Simulation summary

| Compound | Symmetry | System | Theory | Remark | Result | observed |
|---|---|---|---|---|---|---|
| BiNaS$_2$ | P-6m2 | - | PET-OMAD-S (machine-learned potential) | without LO-TO splitting | highest phonon wavenumber at q = 0 (without LO–TO splitting) 342 cm⁻¹ | - |
| TaZr$_2$HfO$_8$ | C222 | - | r2SCAN | - | computed band gap 0.00 eV | - |
| Co2CrSi | Fm-3m | - | LDA | - | frequency of the lowest Γ-point optical mode (negative values denote imaginary frequencies) 250.8 cm⁻¹ | - |
| ZrO$_2$ | P4$_2$/nmc | +3% uniaxial strain along [110] | rigid-ion Morse (force field) | doubtful | cell volume per atom 11.2 A^3/atom | unstrained ZrO2 (P42/nmc): volume 11.13 Å³/atom (diffraction) |
| ordered ZnSe$_{0.5}$S$_{0.5}$ | P-4m2 | +1% biaxial strain in the (001) plane | PBE+D3(BJ) | without LO-TO splitting | highest phonon wavenumber at q = 0 (without LO–TO splitting) 287 cm⁻¹ | - |
| Zn$_6$SnO$_7$ | Imm2 | - | MACE-MPA-0 (machine-learned potential) | - | enthalpy of formation -1.46 eV per atom | - |
| hcp Ir | P6$_3$/mmc | - | PBEsol | - | density of states within about 0.2 eV of the Fermi energy 1.165 states/eV per atom; ⟨v$_F$⟩ 5.456 10⁵ m/s; shear modulus (VRH average) 161.2 GPa; Young's modulus (Voigt–Reuss–Hill average) 424.7 GPa; elastic stiffness coefficient c$_{11}$ 664.7 GPa; elastic stiffness coefficient c$_{12}$ 230.9 GPa | Ir (Fm-3m): shear modulus 220.41 GPa (298 K, average of experimental values), Young's modulus 528 GPa |
| ordered Ge$_{0.875}$Si$_{0.125}$ | P3m1 | - | PBE | - | unit cell dimension a 4.039 angstrom; c 13.27 angstrom; crystal density 4.752 g/cc; average nearest-neighbor distance 2.471 angstrom | - |
| GeBi2Sb2Te7 | P3m1 | - | optB88-vdW | - | conduction-band effective mass 0.13 m0 | - |
| ordered Hf$_{0.25}$Zr$_{0.5}$Ti$_{0.25}$Se$_2$ | R3m | - | PBEsol | - | density of states within about 0.4 eV of the Fermi energy 0.430 states/eV per atom | - |
| HfTaN2 | P-6m2 | +0.5% uniaxial strain along [0001] | PBEsol | without LO-TO splitting | highest phonon wavenumber at q = 0 (without LO–TO splitting) 656 cm⁻¹ | - |
| PdNiSi2 | Pmm2 | - | PBEsol | doubtful: the cell may not be fully relaxed | unit cell dimension a 3.211 angstrom; cell length b 3.248 angstrom | - |
| BaLiH$_3$ | Pm-3m | - | PBEsol | - | bulk elastic modulus 42 GPa | - |
| tetrataenite (FeNi) | - | - | PBE | - | cell volume per atom 11.5 A^3/atom | volume 11.49 Å³/atom (diffraction) |
| ordered Sn$_{0.9}$Si$_{0.1}$ | R3m | - | PBE+D3(BJ) | doubtful | density of states within about 0.2 eV of the Fermi energy 0.069 states/eV per atom | - |
| w-BN | P63mc | +3% uniaxial strain along [11-20], other dimensions held | PBEsol | - | average nearest-neighbor distance 1.564 angstrom; minimum first-shell distance around B 1.564 angstrom; maximum first-shell bond length around boron 1.589 angstrom | - |
| RbCaInP2 | P-4m2 | - | PBE+D3 | - | cell volume per atom 33.5 A^3/atom | - |
| ordered Cd$_{0.5}$Zn$_{0.5}$Si$_2$O$_5$ | Amm2 | - | PBEsol | doubtful | hole conductivity effective mass (directional harmonic mean) 4.976 m0 | - |
| Co$_3$PtPd$_2$O$_6$ | C2/m | - | PBEsol | - | cell volume per atom 10.1 A^3/atom | - |
| ordered Sn$_{0.25}$Si$_{0.75}$O$_2$ | C2 | - | LDA | - | enthalpy of formation -2.74 eV per atom | - |
| In$_2$GaN$_3$ | Cmcm | - | GFN1-xTB (tight binding) | - | cell volume per atom 15.2 A^3/atom | - |
| CoNiZn8O10 | Cm | - | PBE+U | - | enthalpy of formation -1.65 eV per atom | - |
| GeS2 | - | sheet, +3% uniaxial strain in its plane, at right angles to a shortest lattice vector | WC | - | conduction band minimum below the vacuum level 4.49 eV | - |
| antifluorite Li$_2$S | Fm-3m | - | LDA | - | conduction-band effective mass 0.40 m0 | - |
| Al$_3$YIn$_4$N$_8$ | Cm | - | SCAN | doubtful | hole conductivity effective mass (directional harmonic mean) 0.555 m0 | - |
| Au2CoIn | P3m1 | - | SevenNet-l3i5 (machine-learned potential) | - | shear modulus (VRH average) 11.71 GPa; Young's modulus (Voigt–Reuss–Hill average) 34.09 GPa; elastic stiffness coefficient c$_{11}$ 131.9 GPa; elastic stiffness coefficient c$_{12}$ 111.4 GPa; elastic stiffness coefficient c$_{13}$ 125.8 GPa; elastic stiffness coefficient c$_{33}$ 191.4 GPa | - |
| Hf$_3$Ge$_3$N$_8$ | R3 | - | PBEsol | - | cell volume per atom 12.3 A^3/atom | - |
| 3R-MoS2 | R3m | - | GFN1-xTB (tight binding) | doubtful: it relaxed to a cell whose proportions differ from the given one's by over 8% | cell volume per atom 17.8 A^3/atom | volume 17.73 Å³/atom (diffraction) |
| P-AuBr | - | -2.4% biaxial strain in the (001) plane | PBE+D3(BJ) | - | E$_{strained}$ − E$_{unstrained}$ 3.422 meV atom⁻¹; avg. in-plane stress (+ = tension) -0.884 GPa | - |
| WSSe | P-6m2 | - | LDA | - | cell volume per atom 18.2 A^3/atom | - |
| Ge$_4$Si$_3$C$_3$ | R3m | at 3 GPa | GFN1-xTB (tight binding) | - | density of states within about 0.2 eV of the Fermi energy 0.394 states/eV per atom | - |
| MoMnB4 | Pmmm | - | r2SCAN | doubtful: it includes the strain energy of another functional's geometry | enthalpy of formation -0.27 eV per atom | - |